Computed values

At the rSCAN level, defect chalcopyrite Ga₂Te₄Zn shows a volume of 30.6 Å³ per atom. At the r2SCAN level, Sr2ZrSnO6 (I4/m) shows a volume of 13.6 Å³ per atom. At the PBEsol level, AlN shows a volume of 10.5 Å³ per atom. Measurements on it find a volume of 10.43 Å³/atom (diffraction). At the r2SCAN level, As₂B₃Sb (P3m1, trigonal) shows a volume of 15.2 Å³ per atom. At the SevenNet-l3i5 (machine-learned potential) level, AsNb (I4₁md, tetragonal) shows a volume of 17.9 Å³ per atom. In experiments on AsNb (I41md), the volume is 17.39 Å³/atom (diffraction). According to SevenNet-0 (machine-learned potential), AgAs₂CuMg₂ (P4̄m2, tetragonal) has a volume of 18.1 Å³ per atom. According to PET-OMat-S (machine-learned potential), CaGe₂Ni₂ (I4/mmm, tetragonal) has a volume of 16.8 Å³ per atom. According to MACE-MPA-0+D3(BJ) (machine-learned potential), In4AlGa3P6As2 (Pm) has a volume of 23.6 Å³ per atom. According to MACE-MPA-0 (machine-learned potential), AuIn₄ (Ccce, orthorhombic) has a volume of 25.7 Å³ per atom. At the PBEsol level, chalcopyrite CdGeAs2 (I-42d) shows a volume of 25.0 Å³ per atom. According to PBEsol, InGa4AsP4 (I-4) has a volume of 21.6 Å³ per atom. At the LDA level, Ag₂Sn₂Sr (I4/mmm, tetragonal) shows a volume of 23.9 Å³ per atom. Experiment gives it a volume of 25.58 Å³/atom (diffraction). According to EAM (force field), Co (Fm-3m) has a volume of 11.3 Å³ per atom. In experiments on Co (Fm-3m), the volume is 11.17 Å³/atom (diffraction). At the SevenNet-l3i5 (machine-learned potential) level, ordered Sc₀.₆In₀.₄N (I4/mmm, tetragonal) shows a volume of 12.1 Å³ per atom. According to r2SCAN, ordered Na₀.₇₅Li₀.₂₅I (Pm3̄m, cubic) has a volume of 32.2 Å³ per atom. According to LDA, Te₂Zr (P3̄m1, trigonal) has a volume of 28.5 Å³ per atom. At the PET-OMat-S (machine-learned potential) level, GeNiPdSi (Pmm2, orthorhombic) shows a volume of 13.9 Å³ per atom. According to PBEsol, Cu2Sb-type AlGeMn has a volume of 14.4 Å³ per atom. In the lab, it shows a volume of 15.15 Å³/atom (diffraction). At the r²SCAN+D4 level, GaInSeTe (Pm, monoclinic) shows a volume of 30.1 Å³ per atom. At the PET-OMAD-S (machine-learned potential) level, CLi₄SrTe (R3m, rhombohedral) shows a volume of 17.4 Å³ per atom. At the PBE level, Ni₂Pd (I4/mmm, tetragonal) shows a volume of 12.5 Å³ per atom. At the PET-OMAD-S (machine-learned potential) level, AuNb₆Pt (Pm3̄, cubic) shows a volume of 17.1 Å³ per atom. At the rigid-ion Morse (force field) level, Sc2O3 (R-3c) shows a volume of 11.7 Å³ per atom. Measurements on Sc2O3 (Ia-3) find a volume of 11.89 Å³/atom (296 K, diffraction). According to PBE, BeCdHgTe₃ (P3m1, trigonal) has a volume of 31.9 Å³ per atom.